Calculated properties

In3ScO6 (R3), -2.25% biaxial strain in the (0001) plane by PBEsol → unit cell dimension a 5.341 Å, c 14.86 Å, ρ_calc 6.587 g/cm³, nearest-neighbor distance averaged over all atoms 2.083 Å, shortest O nearest-neighbour distance 2.046 Å, first-shell O bond distance (max.) 2.256 Å
Co3 Mo1 Ru3 W1 (P-6m2), pressure: 5 GPa by PBE → unit cell dimension a 5.315 Å, c 4.195 Å, ρ_calc 12.29 g/cm³, nearest-neighbor distance averaged over all atoms 2.585 Å, shortest Mo nearest-neighbour distance 2.587 Å, first-shell Mo bond distance (max.) 2.658 Å
B2 Ga1 N3 (Imm2), (001)-plane biaxial strain: -0.8% by PBEsol → unit cell dimension a 2.702 Å, unit-cell parameter b 8.166 Å, c 3.984 Å, ρ_calc 5.038 g/cm³, nearest-neighbor distance averaged over all atoms 1.615 Å, shortest N nearest-neighbour distance 1.553 Å
B2 Eu2 Nd1 Ni13 (P6/mmm) by PBE+U → unit cell dimension a 5.061 Å, c 10.84 Å
Co1 Hf1 Si2 W1 (I-4m2), (001)-plane biaxial strain: -1.5% by PBEsol → unit cell dimension a 3.670 Å, c 10.80 Å, ρ_calc 10.90 g/cm³, nearest-neighbor distance averaged over all atoms 2.442 Å, shortest W nearest-neighbour distance 2.409 Å, first-shell W bond distance (max.) 2.595 Å
Ba2 O6 Ti1 Zr1 (P4/mmm), (001)-plane biaxial strain: -0.75% by PBE → unit cell dimension a 5.777 Å, c 4.170 Å, ρ_calc 6.082 g/cm³, nearest-neighbor distance averaged over all atoms 2.195 Å, shortest Zr nearest-neighbour distance 2.085 Å, first-shell Zr bond distance (max.) 2.102 Å
Al2 As1 Ca1 Ga1 (P3m1), under uniaxial strain of -2% in the [0001] direction by PBE → unit cell dimension a 4.249 Å, c 7.095 Å, ρ_calc 3.573 g/cm³, nearest-neighbor distance averaged over all atoms 2.648 Å, shortest Ca nearest-neighbour distance 3.003 Å, first-shell Ca bond distance (max.) 3.086 Å
HfZrSiGe (Pm) by r2SCAN → unit cell dimension a 5.320 Å, unit-cell parameter b 3.783 Å, c 7.547 Å, ρ_calc 8.646 g/cm³, nearest-neighbor distance averaged over all atoms 2.614 Å, conventional-cell β 110.5 deg
ScInAl4N6 (Cm), +1.5% biaxial strain in the (010) plane by PBEsol → unit cell dimension a 5.716 Å, unit-cell parameter b 9.680 Å, c 5.189 Å, ρ_calc 4.069 g/cm³, nearest-neighbor distance averaged over all atoms 1.944 Å, shortest N nearest-neighbour distance 1.903 Å
TaVSe5 (I4mm), at 3 GPa by PBE → unit cell dimension a 6.644 Å, c 11.05 Å, ρ_calc 4.265 g/cm³, nearest-neighbor distance averaged over all atoms 2.315 Å, shortest V nearest-neighbour distance 2.247 Å, first-shell V bond distance (max.) 2.344 Å
Ni1 Si1 Ta4 (P4/mcc) by PBE → unit cell dimension a 6.240 Å, c 4.932 Å
Co2Ta2VO8 (C2/c) by PBE+U → unit cell dimension a 19.39 Å, unit-cell parameter b 5.993 Å, c 5.249 Å, conventional-cell β 90.40 deg
Hf1 Sn1 Te8 Zr2 (P2/m) by PBE (remark: doubtful) → unit cell dimension a 7.032 Å, c 7.043 Å
Fe4 Mg1 Mn1 O8 (F-43m) by PBE+U → unit cell dimension a 8.583 Å
Ge2InSbTe5 (P-3m1) by rev-vdW-DF2 → unit cell dimension a 4.233 Å, c 34.68 Å, ρ_calc 6.295 g/cm³, nearest-neighbor distance averaged over all atoms 2.931 Å [experimental value: density = 6.4356 g/cm³ (trigonal, X-ray density from lattice parameters)]
NbAs (I41md), +2% biaxial strain in the (110) plane by PBEsol → unit cell dimension a 3.461 Å, c 11.83 Å, ρ_calc 7.871 g/cm³, nearest-neighbor distance averaged over all atoms 2.603 Å, shortest Nb nearest-neighbour distance 2.603 Å, first-shell Nb bond distance (max.) 2.666 Å [experimental value: unstrained NbAs (NbAs type, I41md): a = 3.452, c = 11.68 Å; unstrained NbAs (tetragonal, I41md): density = 7.93 g/cm³]
Li2 Mg2 N1 P1 (R3m) by PBEsol → unit cell dimension a 3.912 Å, c 18.80 Å, ρ_calc 2.149 g/cm³, nearest-neighbor distance averaged over all atoms 2.257 Å
Hf2 Na1 O6 Sc1 (Pmm2) by PBEsol → unit cell dimension a 3.979 Å, unit-cell parameter b 8.159 Å, c 4.124 Å, ρ_calc 6.461 g/cm³, nearest-neighbor distance averaged over all atoms 2.069 Å, first-shell Hf bond distance (max.) 2.158 Å
Eu2 Mn1 Y1 (Pnma) by PBE+U → unit cell dimension a 8.081 Å, unit-cell parameter b 10.07 Å, c 6.497 Å
Ag1 Cu2 Ga1 (P4/mmm) by r2SCAN → unit cell dimension a 2.957 Å, c 6.289 Å, ρ_calc 9.203 g/cm³, nearest-neighbor distance averaged over all atoms 2.573 Å, shortest Ga nearest-neighbour distance 2.528 Å, first-shell Ga bond distance (max.) 2.528 Å
Ba2 La1 Nb1 O6 (C2/m), (010)-plane biaxial strain: -0.75% by r2SCAN → unit cell dimension a 10.45 Å, unit-cell parameter b 6.129 Å, c 6.122 Å, ρ_calc 6.242 g/cm³, nearest-neighbor distance averaged over all atoms 2.171 Å, shortest La nearest-neighbour distance 2.370 Å
Cd1 Ir1 O6 Sr3 (R-3c), (0001)-plane biaxial strain: -0.8% by LDA → unit cell dimension a 9.334 Å, c 11.64 Å, ρ_calc 7.526 g/cm³, nearest-neighbor distance averaged over all atoms 2.156 Å, shortest O nearest-neighbour distance 1.999 Å, first-shell O bond distance (max.) 1.999 Å [experimental value: unstrained Cd1 Ir1 O6 Sr3 (R-3c): a = 9.657 Å (powder)]
Mg1 O3 Zn2 (P3m1) by PBE → unit cell dimension a 3.271 Å, c 7.976 Å, ρ_calc 4.563 g/cm³, nearest-neighbor distance averaged over all atoms 1.995 Å, shortest O nearest-neighbour distance 1.986 Å, first-shell O bond distance (max.) 2.010 Å
As8 Ga1 In7 (Pmm2) by PBEsol → unit cell dimension a 4.269 Å, unit-cell parameter b 8.554 Å, c 12.06 Å, ρ_calc 5.551 g/cm³, nearest-neighbor distance averaged over all atoms 2.590 Å